Calculated properties

Lu2NiZnO6 (C2/m, no. 12); vdW-DF-cx; volume: 10.6 Å³ per atom
ScWMo4 (C2/m), +1% uniaxial strain along [001]; PET-MAD-S 1.6 (machine-learned potential); volume: 16.5 Å³ per atom
DySH (P-6m2); SCAN+rVV10; volume: 14.8 Å³ per atom
Be2Zn5S7 (R3m, no. 160); HISS; volume: 18.1 Å³ per atom
CrCoPt2 (P4/mmm, no. 123), under biaxial strain of +3% in the (001) plane; PBEsol (remark: doubtful); volume: 13.6 Å³ per atom; vs experimental value: unstrained CrCoPt2 (P4/mmm): volume = 13.66 Å³/atom (diffraction)
BaIrPbO6 (P312, no. 149); PBEsol (remark: doubtful); volume: 16.4 Å³ per atom
PbSiOSe2 (P212121); HSE06; volume: 25.3 Å³ per atom
LaTaN2O (Fmmm, no. 69), under biaxial strain of -1.5% in the (001) plane; HSE06; volume: 12.7 Å³ per atom
Cd4Pd2GaAl (P-6m2, no. 187), under biaxial strain of +2.4% in the (0001) plane; PBEsol; volume: 18.6 Å³ per atom
Zr2Ti2Ag (Cmmm, no. 65); SOGGA; volume: 18.7 Å³ per atom
Ba6Re2N6O (R-3, no. 148), under biaxial strain of -0.8% in the (0001) plane; PBEsol; volume: 21.1 Å³ per atom
GdHgGa (P63/mmc), +1% uniaxial strain along [1-100]; PET-OMat-S (machine-learned potential); volume: 23.3 Å³ per atom
C14H12N2O4 (P-1, no. 2), under biaxial strain of -0.8% in the (001) plane; HSE06+D3; volume: 9.4 Å³ per atom; vs experimental value: unstrained C14H12N2O4 (P-1): volume = 9.58 Å³/atom (150 K, diffraction)
VCuO2 (P63/mmc); AM05; volume: 9.9 Å³ per atom
Ta2WMo6 (C2/m), +1% uniaxial strain along [001]; HSE06; volume: 16.0 Å³ per atom
PtRhNiAl3 (Cmmm); PET-OMAD-S (machine-learned potential); volume: 13.1 Å³ per atom
AuIn2 (Pnma), +1% biaxial strain in the (010) plane; PBEsol; volume: 22.1 Å³ per atom; vs experimental value: unstrained AuIn2 (Fm-3m): volume = 22.91 Å³/atom (diffraction)
Ag2AlBiO4 (P2/m, no. 10); optB86b-vdW; volume: 14.3 Å³ per atom
KNaSr2Cl6 (R3, no. 146), ε_[11-20] = +2.25%, uniaxial; PET-OMat-S+D3(BJ) (machine-learned potential); volume: 30.8 Å³ per atom
Ba2SrMgTe4 (P2/m, no. 10); HSE06; volume: 37.4 Å³ per atom
Y2TiCoSi2 (P-4m2); r²SCAN; volume: 19.0 Å³ per atom
C8H18N2O4 (C2/m); r²SCAN+D3(BJ); volume: 8.0 Å³ per atom; vs experimental value: volume = 8.38 Å³/atom (298 K, diffraction)
C6H11AuCl2S3 (P212121, no. 19), ε_[001] = -1%, uniaxial; PET-OMat-S+D3(BJ) (machine-learned potential); volume: 12.0 Å³ per atom; vs experimental value: unstrained C6H11AuCl2S3 (P212121): volume = 12.50 Å³/atom (173 K, diffraction)
AuAg2Te2 (C2/m, no. 12), under biaxial strain of +1.2% in the (010) plane; PBEsol; volume: 23.6 Å³ per atom
eta-Cu2In; MS-PBEl; volume: 14.8 Å³ per atom
copper dioxide (I41/amd, no. 141); LDA; volume: 10.4 Å³ per atom; vs experimental value: CuO2 (Fmmm): volume = 18.93 Å³/atom (diffraction)
CaGa2Se2Te2 (Cccm, no. 66), under biaxial strain of +3.6% in the (001) plane; r²SCAN; volume: 30.5 Å³ per atom
LaCu2As2 (P-3m1, no. 164); r²SCAN; volume: 20.2 Å³ per atom
Ta2Mo5 (R-3m), -2% biaxial strain in the (10-10) plane; r²SCAN; volume: 16.0 Å³ per atom
barium magnesium tetrafluoride (Cmcm, no. 63), ε_[010] = +1%, uniaxial; r²SCAN; volume: 14.2 Å³ per atom; vs experimental value: unstrained BaMgF4 (Cmc21): volume = 14.47 Å³/atom (150 K, diffraction)
Co3CuO (Pm-3m); PET-OMat-S (machine-learned potential); volume: 12.2 Å³ per atom
MnCoB2 (Pmc21, no. 26), pressure: 8 GPa; r²SCAN; volume: 7.8 Å³ per atom